Computed values

mBJ predicts that monoclinic NiWO₄ (biaxial ε∥ = +0.75%, (001) plane) has a maximum spin magnetic moment on a single atom of 1.802 μB. Experimentally, unstrained NiWO4 (P2/c) has an ordered moment of 2.25 μB (single crystal, for Ni, single-crystal neutron diffraction).
vdW-DF-cx gives FeZnSSe (No. 8) (biaxial ε∥ = +1.6%, (001) plane) a net magnetization of 0.00 μB per atom.
PBEsol predicts that MgZn₂O₃ (No. 146) (biaxial ε∥ = +0.8%, (0001) plane) has a perpendicular strain ε⊥ along the (0001) normal of -0.886 %.
HSE06@PBE gives ordered In₀.₅Al₀.₅N (No. 8) a computed band gap of 2.26 eV. Experimentally, In0.5Al0.5N (alloy, wurtzite, P63mc) has an optical gap of 2.56 eV (film, sputtered on sapphire, degenerate n-type 10^20-10^21 cm-3, Burstein-Moss shifted).
PBEsol predicts that TiIrCoAl (No. 47) has a computed band gap of 0.00 eV.
r²SCAN predicts that L12 Fe₃Ga (No. 221) has a net magnetization of 1.82 μB per atom.
GW (G₀W₀@PBE) predicts that Sr2HfZrO6 (Fm-3m) has a computed band gap of 5.10 eV.
HSE06@PBE predicts that monoclinic WO₃ (No. 14) (biaxial ε∥ = +1.6%, (001) plane) has a computed band gap of 2.84 eV. In the lab, unstrained WO3 (P21/c) shows a band gap of 2.6 eV (bulk).
PBE predicts that PdMn2 (P-3m1) (remark: not the ground state) has a bulk elastic modulus of 94 GPa.
LDA gives a 2D form of VNI (at the lattice parameters of TaNI) a DOS within ~0.2 eV of EF of 0.944 states/eV per atom.
r²SCAN gives half-Heusler LuNiBi (F-43m) a mean atomic volume of 21.4 Å3/atom.
SCAN gives BaCaTi2O6 (P4mm) (remark: doubtful: it includes the strain energy of another functional's geometry) an enthalpy of formation of -3.45 eV/atom.